| formula | space group | case | expt. | method | remark | result |
|---|---|---|---|---|---|---|
| Al₃PAs₂ | P6₃mc | uniaxial strain ε = -1% along [11̄00] | - | r²SCAN | - | lowest optical-branch frequency at the BZ center (negative for an imaginary mode) 48.35 cm^-1; mean κ_lat (T = 300 K) 54.47 W/m·K; basal-plane (⊥ c) lattice thermal conductivity at T = 300 K 62.23 W/m·K; c-axis lattice thermal conductivity at 300 K 38.95 W/m·K; isotropic average of the lattice thermal conductivity tensor at 300 K in the absence of isotopic disorder 54.47 W/m·K |
| NbV2In3 | C2/m | - | - | HISS | - | mean atomic volume 17.9 Å³ per atom |
| SiSbSe₃ | R3̄ | - | - | r2SCAN+D3(BJ) | - | mean atomic volume 26.4 Å³ per atom |
| ordered In₀.₅Ga₀.₅As₀.₅Sb₀.₅ | P4mm | - | - | HSE | - | density of states within about 0.2 eV of the Fermi energy 0.323 states/eV per atom; ⟨vF⟩ 9.001 10⁵ m/s |
| SiSe2 | Ibam | - | SiSe2 (phase not stated): band gap = 2.4 eV | DD-PBE0 | - | theoretical band gap 3.51 eV |
| ordered GaSe₀.₅S₀.₅ | P3m1 | - | - | BEEF-vdW | - | mean atomic volume 25.3 Å³ per atom |
| Bi₂In₂S₅O | P1 | ε_biax = -1.5% in the (010) plane | - | r2SCAN+SOC | - | mean atomic volume 23.2 Å³ per atom |
| ordered LaTe₀.₅S₀.₅ | P6₃/mmc | - | - | PET-MAD-S 1.6 (machine-learned potential) | - | elastic stiffness coefficient c44 44.92 GPa; ν (Hill average) 0.318; longitudinal sound velocity vl (polycrystalline) 4.101 km s⁻¹; aggregate shear-wave velocity VS 2.119 km s⁻¹; Debye temperature (elastic) 228.1 K |
| Ir₄Cu₃ | R3 | at a pressure of 20 GPa | - | GGA-PBEsol | without LO-TO splitting | top zone-centre optical mode 258 cm^-1 |
| LuYRu₂Si₂ | P4mm | - | - | optB86b-vdW | - | mean atomic volume 18.6 Å³ per atom |
| MnCrAlB₂ | C2/m | - | - | GGA-PBEsol | - | longitudinal sound velocity vl (polycrystalline) 9.241 km s⁻¹; aggregate shear-wave velocity VS 5.630 km s⁻¹; Debye temperature (elastic) 889.6 K |
| Ta₄Mo | R3̄m | uniaxial [112̄0] strain of +2.25%, laterally clamped | - | EAM (force field) | without LO-TO splitting | top zone-centre optical mode 183 cm^-1 |
| ordered SbGaS₂.₅Se₀.₅ | C2 | - | - | SevenNet-l3i5 (machine-learned potential) | - | mean atomic volume 26.9 Å³ per atom |
| GaAl3N3As | P3m1 | on the lattice of GaAl3N3Sb | - | rVV10 | - | lowest optical-branch frequency at the BZ center (negative for an imaginary mode) 45.52 cm^-1 |
| SnSeTe | P3̄m1 | - | - | rVV10 | without LO-TO splitting | top zone-centre optical mode 155 cm^-1 |
| Mg₄Cl₃FAt₄ | I4̄2m | - | - | PET-MAD-S 1.6+D3(BJ) (machine-learned potential) | without LO-TO splitting | top zone-centre optical mode 321 cm^-1 |
| W₂B₃ | Imm2 | - | - | SevenNet-l3i5 (machine-learned potential) | - | mean atomic volume 9.9 Å³ per atom |
| GaAl2BP4 | Pmm2 | - | - | PET-OMat-S (machine-learned potential) | - | formation enthalpy -0.39 eV atom⁻¹ |
| V₂MoRe | F4̄3m | - | - | HSE | - | density of states within about 0.2 eV of the Fermi energy 0.362 states/eV per atom; ⟨vF⟩ 7.501 10⁵ m/s |
| Ba₂ZnCu | P4/mmm | same cell size and shape as Ba₂AuCu | - | GGA-PBEsol | - | c-axis resistivity–mean free path product 10.69 10⁻¹⁶ Ω m² |
| Rh₂CoAl₃ | P3̄m1 | - | - | GGA-PBEsol | without LO-TO splitting | top zone-centre optical mode 350 cm^-1 |
| CSi₂Ge₂ | Cm | - | - | PET-MAD-S 1.6 (machine-learned potential) | - | lowest optical-branch frequency at the BZ center (negative for an imaginary mode) 105.5 cm^-1 |
| Cs₃AgAuI | I4/mmm | - | - | AM05 | - | mean atomic volume 43.3 Å³ per atom |
| CdTe (cadmium telluride) | - | - | volume = 34.01 Å³/atom (diffraction) | PBEsol+D3(BJ) | - | mean atomic volume 32.6 Å³ per atom |